Calculated properties

CS2 (space group Cmce), at 1 GPa / HSE06+D3 / atomic volume 25.0 Å^3/atom
SnCu2S2Te (space group Imm2) / r2SCAN / atomic volume 22.6 Å^3/atom
TaCu2LiSeS3 (space group Cm) / PBEsol / atomic volume 22.7 Å^3/atom
Ti2Ru2CoCuAl2 (space group P-4m2), P-4m2 order with 33% unlike pairs / r2SCAN+rVV10 / atomic volume 13.2 Å^3/atom
GaCu8 (space group I4/mmm) / GFN1-xTB (tight binding) / atomic volume 14.5 Å^3/atom
chalcopyrite GaAgTe2, under 2 GPa / PBEsol / atomic volume 28.7 Å^3/atom [lab value: GaAgTe2 (I-42d) at ambient pressure: volume 29.51 Å³/atom (diffraction)]
Zn2Al2Au2Sc3 (space group Cm) / vdW-DF3-opt2 / atomic volume 17.8 Å^3/atom
InAu2Sb (space group P21/m), P21/m order with 40% unlike pairs / r2SCAN / atomic volume 22.0 Å^3/atom
TiWTaS6 (space group Cm) / r2SCAN+D3(BJ) / atomic volume 18.8 Å^3/atom
Ba4O3 (space group R-3m), under 4 GPa / r2SCAN / atomic volume 24.2 Å^3/atom
rocksalt CdO, +2% (110) biaxial strain / HSE06 / atomic volume 13.3 Å^3/atom [lab value: unstrained CdO (Fm-3m): volume 12.94 Å³/atom (diffraction)]
Ba2Ca2Zn2AsPBi2 (space group Cm), at 1.5 GPa / r2SCAN / atomic volume 28.6 Å^3/atom
Ba3As2Sb (space group P-62m), -2.4% (10-10) biaxial strain / HSE06 / atomic volume 37.5 Å^3/atom
Ba2I3Br (space group P-3m1) / HSE06 / atomic volume 40.8 Å^3/atom
HfZrTi2O8 (space group Cm) / PBEsol / atomic volume 12.7 Å^3/atom
AlFeLa2O6 (space group P4/mmm) / r2SCAN / atomic volume 11.5 Å^3/atom
AlTi5 (space group Cmmm), +0.8% (001) biaxial strain / r2SCAN / atomic volume 17.0 Å^3/atom
Ca2Ti2O5 (space group P4/mmm) / SevenNet-l3i5 (machine-learned potential) / atomic volume 12.3 Å^3/atom
Fe3CoAl4 (space group P4/mmm), at 4 GPa / MACE-MPA-0 (machine-learned potential) / atomic volume 11.3 Å^3/atom
TlRbLi2Te2 (space group P4mm) / vdW-DF / atomic volume 33.3 Å^3/atom
Al5GaP5As (space group P3m1), -2.4% (0001) biaxial strain / GFN1-xTB (tight binding) / atomic volume 20.9 Å^3/atom
Mg2Ti5 (space group C2/m) / EAM (force field) / atomic volume 19.1 Å^3/atom
RhCrAs (space group P-62m), ferromagnetic alignment / PBEsol / atomic volume 14.5 Å^3/atom [lab value: RhCrAs (P-62m): volume 14.58 Å³/atom (diffraction)]
Y4C3 (space group I-43d), under 1.5 GPa / HSE06 / atomic volume 17.0 Å^3/atom